DFT results

Compound	Space group	Case	Theory	Remark	Highest phonon wavenumber at q = 0 (without LO–TO splitting) [cm-1]	observed
BCaNi3	P4mm, No. 99	-	optPBE-vdW	without LO-TO splitting	475	-
CaF6Rb2Zn	Fm-3m, No. 225	-	r²SCAN	without LO-TO splitting	497	-
CN2NbW2	Imm2, No. 44	-	GGA-PBEsol	without LO-TO splitting	722	-
YPdP	P63/mmc	-	HISS	without LO-TO splitting	310	-
AlCo3Mn2	Cmmm, No. 65	(100) in-plane biaxial strain of +0.75%	MACE-MPA-0 (machine-learned potential)	without LO-TO splitting	359	-
Mg2NbPd3	P4/mmm, No. 123	-	MACE-MPA-0 (machine-learned potential)	without LO-TO splitting	272	-
SSe2Sr3	P-3m1, No. 164	P = 2 GPa	GGA-PBEsol	without LO-TO splitting	242	-
Cr4Ru	I4/m, No. 87	(001) in-plane biaxial strain of +2%	HSE	without LO-TO splitting	322	-
Hg3Zn2Te5	R3m	-	PET-MAD-S 1.6 (machine-learned potential)	without LO-TO splitting	185	-
Ti3Sn	Pm-3m	-1.6% biaxial strain in the (001) plane	PET-OMat-S (machine-learned potential)	without LO-TO splitting	251	-
MgTe	R3m, No. 160	(0001) in-plane biaxial strain of +0.5%	r²SCAN	without LO-TO splitting	272	-
CdHg4SeTe4	R3m	+4.5% biaxial strain in the (11-20) plane	SevenNet-l3i5 (machine-learned potential)	without LO-TO splitting	152	-
monoclinic Cu2GeS3	-	ε_[001] = +1.6%, uniaxial	r²SCAN	without LO-TO splitting	395	-
BMgN2Na	I-4m2, No. 119	-	BLYP	without LO-TO splitting	1640	-
PdRb2SSe	Imm2, No. 44	-	PET-OMat-S (machine-learned potential)	without LO-TO splitting	293	-
SrCaPt2Ga2	P-3m1	-	MACE-MPA-0 (machine-learned potential)	without LO-TO splitting	182	-
Cr3Si	Fm-3m	-	optB88-vdW	doubtful; without LO-TO splitting	368	-
AsRhTi	P-62m, No. 189	-	GGA-PBEsol	without LO-TO splitting	277	-
InBPSb	Pmm2	-	GGA-PBEsol	without LO-TO splitting	770	-
CuGaSe2	P3m1, No. 156	-	HSE	without LO-TO splitting	296	CuGaSe2 (I-42d): highest zone-centre phonon 257 cm⁻¹ (polarised infrared reflectivity)
Au2BaIn2	I4/mmm, No. 139	-	r²SCAN	without LO-TO splitting	135	-
TiRhBi	F-43m	-	HSE	without LO-TO splitting	216	-
Nb3ScZr2	P-62m, No. 189	cell parameters taken from ScHf3Zr2	r²SCAN	without LO-TO splitting	211	-
MoPt	Pmma, No. 51	(010) in-plane biaxial strain of -0.8%	SevenNet-l3i5 (machine-learned potential)	without LO-TO splitting	196	-